Calculated properties

PbTe4Zn2 [Fmm2] by DFT-PBEsol -> volume per atom 30.9 Å3/atom
BeAg2SiTe4 [Fmm2] by DFT-PBEsol -> volume per atom 27.4 Å3/atom
copper chromium disulfide [R3m] by DFT-PBEsol -> volume per atom 15.7 Å3/atom [experimental value: volume 16.20 Å³/atom (4 K, diffraction)]
NbSi2Ta2 [P4/mbm] by DFT-PBEsol -> volume per atom 15.5 Å3/atom